formula  symmetry  system  functional  remark  result  experimental value
ZnSb2Te  R3m  -  HSE06+D3(BJ)  -  enthalpy of formation -0.14 eV atom⁻¹  -
beta-ZrSi  Cmcm  under uniaxial strain of -2% in the [001] direction  DFT (LDA)  -  N(E) within ~0.2 eV of EF 0.272 states/eV per atom; ⟨vF⟩ 4.931 10⁵ m/s  -
Mg2InVO6  R3  -  DFT-PBEsol  -  θD from the mean sound velocity 563.6 K  -
Zr3TiIn2C2  P3m1  -  SevenNet-l3i5 (machine-learned potential)  -  lowest q = 0 optical phonon frequency ν_opt (minus sign if imaginary) 50.25 cm^-1  -
Y2ScIrGa3Sn2  Amm2  -  MS-PBEl  doubtful: it includes the strain energy of another functional's geometry  enthalpy of formation -0.75 eV atom⁻¹  -
SrO2  I4/mmm  -  r2SCAN+SOC  -  volume per atom 13.9 Å3/atom  volume 13.76 Å³/atom (diffraction)
YGa5AlN7  R3m  constrained to the YSc5AlN7 lattice  DFT-r2SCAN  -  effective mass of electrons 0.29 m₀  -
PtCu2Te6  P-31m  -  r2SCAN-L  doubtful: it includes the strain energy of another functional's geometry  enthalpy of formation -0.12 eV atom⁻¹  -
Co2Ag3Cu3  Amm2  -  DFT-PBEsol  -  N(E) within ~0.2 eV of EF 1.014 states/eV per atom; spin polarization ratio near the Fermi energy -70.86 %; largest atomic spin magnetic moment 1.542 μB  -
SrIrCo  Imma  -  SevenNet-0 (machine-learned potential)  -  Voigt–Reuss–Hill shear modulus 11.86 GPa; Young's modulus (Voigt–Reuss–Hill average) 33.91 GPa; Poisson's ratio νH in the Hill approximation 0.430; isotropic aggregate VP 3.062 km s⁻¹; transverse sound velocity vt of the polycrystalline aggregate 1.075 km s⁻¹; θD from the mean sound velocity 138.1 K  -
PtNi  Pmmn  -  DFT (LDA)  -  magnetization M 0.52 μB per atom  Ni0.5Pt0.5 (alloy, Fm-3m): saturation moment per atom 0.22 μB (average moment per atom)
Fe2AuPdNi4  P4/mmm  -  SevenNet-0 (machine-learned potential)  -  volume per atom 12.9 Å3/atom  -
La2TaNbO8  P-1  constrained to the Lu2TaNbO8 lattice  B3PW91  -  calculated minimum direct energy gap 5.599 eV  -
Zr3Pt  Cmcm  -  DFT-PBEsol  -  enthalpy of formation -0.57 eV atom⁻¹  -
SrAg2GeS4  Pmn2_1  +3% equibiaxial strain in (100)  DFT-HSE06  -  longest center-to-vertex distance in the S coordination polyhedron 2.564 Å; strain along the (100) plane normal -3.140 %  -
C49 ZrSi2  -  under 5 GPa pressure  DFT-r2SCAN  -  longest center-to-vertex distance in the Zr coordination polyhedron 2.938 Å; relative change in volume ΔV/V0 -3.610 %  -